First-principles data

Task: estimate the optB88-vdW result for the neutral Cu_{Ag} defect (site 2 of 4) in Ag7Cu2 intermetallic (C2/m, monoclinic) (cell size N_atoms = 36).
Answer: density of states within about 0.4 eV of the Fermi level 0.275 states/eV per atom

Q: What does r²SCAN give for ordered Au2Si0.5Ge0.5O3 (P1, triclinic) (remark: doubtful: two programs disagree under PBEsol)?
A: The mean distance to the nearest neighbour is 1.787 Å, the lattice constant a is 5.161 Å, the lattice constant b is 6.471 Å and the mean distance from Ge to its 4 nearest neighbours is 1.767 Å.

Task: estimate the PBEsol result for VMo4 (C2/m).
Answer: elastic Debye temperature 469.8 K

Q: What does PBEsol give for MnRu5 intermetallic (P2/m, monoclinic)?
A: The mean distance from Ru to its 12 nearest neighbours is 2.644 Å.

Task: estimate the PBEsol result for the (100) surface of silver mercury aluminum selenide AgHg2AlSe4 (I-42m, tetragonal) (film thickness 12.0 Å).
Answer: electron affinity 4.93 eV

Q: What does r²SCAN give for the (10-11) surface of Ag4In intermetallic (R-3m, rhombohedral) (film thickness 7.7 Å)?
A: The work function is 4.02 eV.

Task: estimate the HISS+SOC result for a neutral Cd-on-Te antisite (site 7 of 7) in Cd6ZnTe7 (R3m) (42-atom cell).
Answer: calculated widest gap near the Fermi level 1.060 eV and calculated gap between filled and empty levels 0.053 eV

Q: What does PET-OMAD-S+D3(BJ) (machine-learned potential) give for a neutral Te-on-Se antisite (site 2 of 3) in In8Te4Se3S (P3m1) (48-atom cell, from the pure elements)?
A: The formation energy is 0.40 eV.

Q: What does r²SCAN give for the neutral Te_{Cd} defect (next to 4 Se) in ordered Cd0.5Hg0.5Se0.5Te0.5 (P3m1, trigonal) (32-atom simulation cell, with respect to the elemental phases)?
A: The formation energy is 2.47 eV.

Task: estimate the TM result for LaPtBN (P4/nmm).
Answer: density of states within about 0.4 eV of the Fermi level 0.311 states/eV per atom

Task: estimate the HSE06 result for the Sn_{Al} defect in purple plague (AuAl2) (1 of 16 replaced).
Answer: density of states within about 0.4 eV of the Fermi level 0.235 states/eV per atom

Q: What does r²SCAN give for the neutral v_{O} defect in barium scandium titanium oxide Ba2ScTiO6 (Fm-3m, cubic) (cell size N_atoms = 30)?
A: The density of states within about 0.4 eV of the Fermi level is 0.403 states/eV per atom, the spin polarisation near the Fermi level is -23.76 %, the net spin moment of the cell is 0.919 μB and the largest spin moment on one atom is 0.106 μB.

Q: What does HSE06 give for the rubidium silver arsenide Rb3Ag3As2 (R-3m, rhombohedral)?
A: The density is 4.879 g/cm³, the mean distance to the nearest neighbour is 2.958 Å, the lattice constant a is 6.279 Å, the lattice constant c is 21.83 Å and the mean distance from Rb to its 14 nearest neighbours is 3.850 Å.

Q: What does SOGGA give for a (0001) thin film of Ni2Sn3 intermetallic (~11 Å thick, outermost Ni replaced by Pd)?
A: The density of states within about 0.2 eV of the Fermi level is 0.539 states/eV per atom.

Task: estimate the SevenNet-0 (machine-learned potential) result for BaSrAgCuO4 (Pmmm).
Answer: bulk modulus 79 GPa

Q: What does PBEsol give for PdNiF6 (R-3)?
A: The net magnetic moment is 0.25 μB/atom.
In experiments on it, the saturation moment per atom is 0.177 μB (LiSbF6 type, 4.2 K, magnetization vs 1/H).

Q: What does r²SCAN give for the Au_{Ir} defect in CrIr3 intermetallic (Pm-3m, cubic) (1 of 24 replaced) (remark: doubtful)?
A: The net spin moment of the cell is 12.13 μB.

Q: What does HSE06 give for the Au_{Al} defect in D0c AlPt3 (1 of 8 replaced) (remark: doubtful: it includes the strain energy of another functional's geometry)?
A: The substitution energy is 4.17 eV.

Task: estimate the PBEsol result for the (100) surface of ordered Cd0.6Hg0.4Se0.2Te0.8 (Imm2, orthorhombic) (film thickness 9.1 Å).
Answer: electron affinity 4.18 eV

Q: What does r²SCAN+D3(BJ) give for the neutral v_{La} defect in lanthanum scandium oxide LaSc3O6 (R3, rhombohedral) (40-atom simulation cell, with respect to the elemental phases) (remark: doubtful: it includes the strain energy of another functional's geometry)?
A: The formation energy is 13.36 eV.

Task: estimate the r²SCAN+D3(BJ)-ATM+SOC result for the (110) surface of Pt4Au5 intermetallic (I4/mmm, tetragonal) (film thickness 12.1 Å) (remark: doubtful: it includes the strain energy of another functional's geometry).
Answer: surface energy 2.04 J/m2

Q: What does optB88-vdW give for the (110) surface of HfTi3Si4 (Pmc21) (8.3 Å film)?
A: The density of states within about 0.2 eV of the Fermi level is 0.756 states/eV per atom.

Task: estimate the r²SCAN result for TiRh8 (I4/mmm).
Answer: formation energy -0.28 eV/atom

Q: What does EAM (force field) give for Pt3PdNi4 (P4mm)?
A: The shear modulus (Hill average) is 56.95 GPa, the Young's modulus (Hill average) is 156.1 GPa, the elastic constant C11 is 291.2 GPa, the elastic constant C12 is 142.5 GPa, the elastic constant C13 is 181.3 GPa and the elastic constant C33 is 221.1 GPa.

Q: What does PBEsol give for Li substituting for Ga in B2 CoGa (Pm-3m) (1 in 16)?
A: The density of states within about 0.4 eV of the Fermi level is 0.510 states/eV per atom.

Q: What does r²SCAN give for the Sr_{Bi} defect in bismuth oxytelluride (Bi2O2Te) (I4/mmm, tetragonal) (1 of 10 replaced)?
A: The lattice constant a is 3.985 Å, the lattice constant c is 13.14 Å, the mean distance from the doped site to its 4 nearest neighbours is 2.505 Å and the change in volume per atom is 2.562 %.

Task: estimate the PBEsol result for wolframite-type gallium orthoniobate.
Answer: volume 10.6 Å³/atom
When GaNbO4 (C2) is measured, the volume is 12.59 Å³/atom (diffraction).

Q: What does PBEsol give for the neutral N_{i} defect in tungsten molybdenum nitride W2MoN3 (P-6m2, hexagonal) (24-atom simulation cell, with respect to the elemental phases)?
A: The formation energy is 2.68 eV.

Q: What does HSE06 give for the (101) surface of RhCo2 intermetallic (P4/nmm, tetragonal) (film thickness 10.0 Å) (remark: doubtful: it includes the strain energy of another functional's geometry)?
A: The surface energy is 2.08 J/m2.

Task: estimate the PET-MAD-S 1.6 (machine-learned potential) result for a neutral Sn interstitial in Pb4SnS4Se (C2/m) (30-atom cell, from the pure elements).
Answer: formation energy 2.80 eV

Task: estimate the r²SCAN+SOC result for the (100) surface of LaPt2Ge (Pnma) (11.4 Å film).
Answer: density of states within about 0.2 eV of the Fermi level 0.537 states/eV per atom

Q: What does r²SCAN give for the scandium aluminum boride ScAl2B6 (P6/mmm, hexagonal)?
A: The density of states within about 0.4 eV of the Fermi level is 0.151 states/eV per atom.